We ran DFT-PBE on ordered MgS₀.₅Se₀.₅ (P-4m2, #115) and found that its volume is 24.9 Å³ per atom.
When Sn₂CGe (P-4m2, #115) is calculated with DFT-PBEsol, the lowest ω_opt(Γ) (< 0 if imaginary) is 68.14 1/cm.
We ran DFT-PBEsol on Co₆Pd (P-3m1, #164) ((0001)-plane biaxial strain: +0.75%) (remark: doubtful) and found that its D(E) averaged from about 0.4 eV below to about 0.4 eV above EF is 0.967 states/eV per atom and its spin polarisation of the electronic states near the Fermi level is -54.11 %.
When aluminum nitride (F-43m, #216) ((111)-plane biaxial strain: +1%) is calculated with DFT-r2SCAN (remark: without LO-TO splitting), the highest-frequency Γ mode without LO–TO splitting is 656 1/cm. When AlN (F-43m) is measured, the highest zone-centre phonon is 646 cm⁻¹ (film, infrared spectroscopic ellipsometry).
We ran LAK on Au (Fm-3m) and found that its D(E) averaged from about 0.2 eV below to about 0.2 eV above EF is 0.277 states/eV per atom, its mean Fermi speed is 14.40 10⁵ m/s, its polycrystalline shear modulus in the Voigt-Reuss-Hill approximation is 11.74 GPa, its Young's modulus E in the Hill approximation is 33.90 GPa, its elastic stiffness c11 is 110.0 GPa and its elastic stiffness c12 is 95.22 GPa. Experiment gives it a shear modulus of 28 GPa (fcc, polycrystal), a Young's modulus of 77 GPa (298 K, commercial purity), a C11 of 190 GPa and a C12 of 157 GPa (single crystal, 298 K, adiabatic).
We ran DFT (LDA) on MgZnSi2As4 (I-4) and found that its mh* (harmonic average over directions) is 0.170 m₀.
When Ta₅ZrC₃Si₃ (Cm, #8) is calculated with SevenNet-0 (machine-learned potential), the polycrystalline shear modulus in the Voigt-Reuss-Hill approximation is 67.75 GPa and the Young's modulus E in the Hill approximation is 182.1 GPa.
We ran DFT-PBEsol on a sheet of MoTaS₄ and found that its work function φ is 5.98 eV.